PbS₆SrZr₂ in Pmm2 | PBEsol | mean atomic volume: 25 Å^3/atom
InSbSe₂ in I4/mcm | PET-OMAD-S (machine-learned potential) (remark: without LO-TO splitting) | highest Γ-point phonon frequency: 158 cm^-1
SeSn₃Te₂ in P-3m1 | PBEsol | mass per unit volume: 6.492 g/cm³ | mean nearest-neighbour (NN) spacing: 3.065 Å | unit cell dimension a: 4.374 Å | c-axis length: 10.66 Å | average distance from the Sn site to its 6 nearest neighbors: 3.089 Å
NbBiI in P3m1 | LDA | mean density of states in a window of roughly ±0.2 eV centred on EF: 1.062 states/eV per atom | avg. Fermi velocity vF: 2.784 10⁵ m/s
vacancy-ordered double perovskite Cl₆Cs₂Sn | r²SCAN | mean atomic volume: 32 Å^3/atom [experimental value: volume = 30.78 Å³/atom (diffraction)]
O₅Pb₂W in C2/m | PBEsol (remark: without LO-TO splitting) | highest Γ-point phonon frequency: 929 cm^-1 [experimental value: highest zone-centre phonon = 923 cm⁻¹ (powder, Raman and infrared spectroscopy)]
monoclinic Ge₂In₂O₇, P = 10 GPa | PBEsol | longest center-to-vertex distance in the Ge coordination polyhedron: 1.747 Å | (V − V0)/V0: -6.731 %
ordered In₀.₅Ga₀.₅N in R3m, +1.5% biaxial strain parallel to (0001) | PBEsol | unit cell dimension a: 3.401 Å | c-axis length: 16.41 Å | mass per unit volume: 6.442 g/cm³ | mean nearest-neighbour (NN) spacing: 2.003 Å | shortest N–neighbor distance in the first coordination shell: 1.923 Å | longest center-to-vertex distance in the N coordination polyhedron: 2.171 Å